Calculated properties

We ran DFT-r2SCAN on SnMg (Fm-3m) (remark: without LO-TO splitting) and found that its ω_max(Γ) is 207 1/cm. When TlNbO4 (Cmmm) is calculated with DFT-PBE (remark: without LO-TO splitting), the ω_max(Γ) is 715 1/cm. We ran GFN1-xTB (tight binding) on ordered AlP0.5As0.5 (Cm) (remark: without LO-TO splitting) and found that its ω_max(Γ) is 400 1/cm. When Al2Ge4O11 (P-1) is calculated with MACE-MPA-0+D3(BJ) (machine-learned potential) (remark: without LO-TO splitting), the ω_max(Γ) is 1026 1/cm. When MgCdTe2 (P-4m2) (-2.4% uniaxial strain along [001], other dimensions held) is calculated with DFT-PBE (remark: without LO-TO splitting), the ω_max(Γ) is 251 1/cm. When AgNO2 (Imm2) (+2.4% [100] uniaxial strain, lateral dimensions fixed) is calculated with PET-MAD-S 1.6+D3(BJ) (machine-learned potential) (remark: without LO-TO splitting), the ω_max(Γ) is 1291 1/cm. We ran Stillinger-Weber (force field) on CdZnS2 (R3m) (-1% biaxial strain in the (10-10) plane) (remark: without LO-TO splitting) and found that its ω_max(Γ) is 458 1/cm. We ran optB88-vdW on WSe2 (P63/mmc) (constrained to the WS2 lattice) (remark: without LO-TO splitting) and found that its ω_max(Γ) is 316 1/cm. In the lab, unstrained WSe2 (P63/mmc) shows a highest zone-centre phonon of 310 cm⁻¹ (resonant Raman scattering).